First-principles data

1. monoclinic TaW7 (No. 12): BLYP density of states within about 0.2 eV of the Fermi level 0.415 states/eV per atom
2. tetragonal ordered Sn0.25Si0.25Ge0.5 (No. 115), +1.5% equibiaxial strain in (100), other strain components zero: GGA-PBE density of states within about 0.2 eV of the Fermi level 0.037 states/eV per atom, energy relative to the unstrained cell 4.609 meV/atom, mean in-plane stress, positive in tension 1.961 GPa
3. tetragonal TiMoAgCu2 (No. 107): LAK density of states within about 0.2 eV of the Fermi level 0.919 states/eV per atom
4. trigonal Ni2Au2In3Sn3 (No. 156), (10-10) biaxial strain, ε = +0.8%: rSCAN density of states within about 0.2 eV of the Fermi level 0.309 states/eV per atom
5. trigonal Ge2Si3C3Sn2 (No. 156), (0001) biaxial strain, ε = +1%: rev-vdW-DF2 density of states within about 0.2 eV of the Fermi level 0.166 states/eV per atom, energy relative to the unstrained cell 2.191 meV/atom, mean in-plane stress, positive in tension 2.203 GPa
6. orthorhombic Pt3Zn3SnSb (No. 25), (100) biaxial strain, ε = +1.5%: GGA-PBE density of states within about 0.2 eV of the Fermi level 0.290 states/eV per atom, energy relative to the unstrained cell 2.616 meV/atom, mean in-plane stress, positive in tension 1.386 GPa
7. rhombohedral Bi2O2Te (No. 166), with the lattice vectors of Bi2O2Se: PBE+D3(BJ) density of states within about 0.2 eV of the Fermi level 0.166 states/eV per atom
8. 1T-MoTe2: LAK density of states within about 0.2 eV of the Fermi level 0.327 states/eV per atom
9. rhombohedral MgY4ScOs2 (No. 166), P = 4.5 GPa: GGA-PBE density of states within about 0.2 eV of the Fermi level 0.800 states/eV per atom
10. rhombohedral TiBiSc2O6 (No. 155): SCAN (remark: doubtful) density of states within about 0.2 eV of the Fermi level 0.170 states/eV per atom, spin polarisation near the Fermi level 65.39 %
11. tetragonal CuIn (No. 123), optimized from a Cmmm geometry: LDA density of states within about 0.2 eV of the Fermi level 0.356 states/eV per atom
12. ZrN (F-43m), on the lattice of NbN: GGA-PBE density of states within about 0.2 eV of the Fermi level 0.316 states/eV per atom, mean Fermi velocity 7.109 10⁵ m/s
13. Hf3CN2 (P-3m1), +1.6% biaxial strain in the (0001) plane: GGA-PBEsol density of states within about 0.2 eV of the Fermi level 0.278 states/eV per atom
14. tetragonal Fe2B (No. 140): LAK density of states within about 0.2 eV of the Fermi level 0.411 states/eV per atom, spin polarisation near the Fermi level -53.08 %, largest spin moment on one atom 2.476 μB [expt.: ordered moment 1.9 μB (tetragonal CuAl2-type, for Fe)]
15. C15 ScAl2 (No. 227), (001) biaxial strain, ε = +4.5%: GGA-PBEsol density of states within about 0.2 eV of the Fermi level 0.635 states/eV per atom, energy relative to the unstrained cell 44.24 meV/atom, mean in-plane stress, positive in tension 8.026 GPa
16. orthorhombic VNbO4 (No. 65): r²SCAN density of states within about 0.2 eV of the Fermi level 0.392 states/eV per atom, spin polarisation near the Fermi level 85.10 %, largest spin moment on one atom 1.669 μB
17. trigonal LaTiAl2O6 (No. 164): GGA-PBEsol density of states within about 0.2 eV of the Fermi level 0.382 states/eV per atom, spin polarisation near the Fermi level 96.80 %, largest spin moment on one atom 0.920 μB
18. tetragonal Ag3Al5 (No. 123), (001) biaxial strain, ε = +1%: r²SCAN density of states within about 0.2 eV of the Fermi level 0.326 states/eV per atom, energy relative to the unstrained cell 2.086 meV/atom, mean in-plane stress, positive in tension 1.972 GPa
19. trigonal InAl2 (No. 164): GGA-PBEsol (remark: doubtful: the k-mesh, or the interpolation on it, may be too coarse) density of states within about 0.2 eV of the Fermi level 0.446 states/eV per atom
20. orthorhombic ordered Cd0.1Zn0.9 (No. 38), (001) biaxial strain, ε = +0.75%: WC (remark: doubtful: the k-mesh, or the interpolation on it, may be too coarse) density of states within about 0.2 eV of the Fermi level 0.245 states/eV per atom
21. ZrVN2 (R-3m): r²SCAN density of states within about 0.2 eV of the Fermi level 0.490 states/eV per atom, mean Fermi velocity 4.241 10⁵ m/s
22. RuCo5Ni (Cm), -1.2% uniaxial strain along [010]: GGA-PBE density of states within about 0.2 eV of the Fermi level 1.408 states/eV per atom, spin polarisation near the Fermi level -42.18 %, largest spin moment on one atom 1.797 μB, energy relative to the unstrained cell 1.353 meV/atom, uniaxial stress, positive in tension -3.332 GPa
23. orthorhombic TaNbAsP (No. 25), (001) biaxial strain, ε = +1.5%: GGA-PBEsol (remark: doubtful) density of states within about 0.2 eV of the Fermi level 0.103 states/eV per atom
24. Sc2RuAlO6 (I4/m): GGA-PBE density of states within about 0.2 eV of the Fermi level 0.434 states/eV per atom, spin polarisation near the Fermi level -95.42 %, largest spin moment on one atom 0.537 μB
25. orthorhombic TiWO5 (No. 38): r²SCAN density of states within about 0.2 eV of the Fermi level 0.069 states/eV per atom
26. rhombohedral ReCuPt4Ga2 (No. 166): r²SCAN density of states within about 0.2 eV of the Fermi level 0.471 states/eV per atom, spin polarisation near the Fermi level -1.76 %
27. B2 MgAg, P = 6 GPa: vdW-DF-C09 density of states within about 0.2 eV of the Fermi level 0.260 states/eV per atom, mean Fermi velocity 13.61 10⁵ m/s
28. cubic NbN (No. 225): GGA-PBE density of states within about 0.2 eV of the Fermi level 0.493 states/eV per atom, mean Fermi velocity 8.340 10⁵ m/s
29. MoReTe4 (P-6m2): r²SCAN density of states within about 0.2 eV of the Fermi level 0.571 states/eV per atom
30. tetragonal ZrAu2 (No. 139): GGA-PBEsol density of states within about 0.2 eV of the Fermi level 0.543 states/eV per atom, mean Fermi velocity 2.484 10⁵ m/s
31. LiCaSn2 (F-43m): r²SCAN density of states within about 0.2 eV of the Fermi level 0.436 states/eV per atom, mean Fermi velocity 5.971 10⁵ m/s
32. Mo3Ir (Pm-3n), +2.4% biaxial strain in the (001) plane, other dimensions held: GGA-PBEsol density of states within about 0.2 eV of the Fermi level 1.257 states/eV per atom, energy relative to the unstrained cell 36.90 meV/atom, mean in-plane stress, positive in tension 15.27 GPa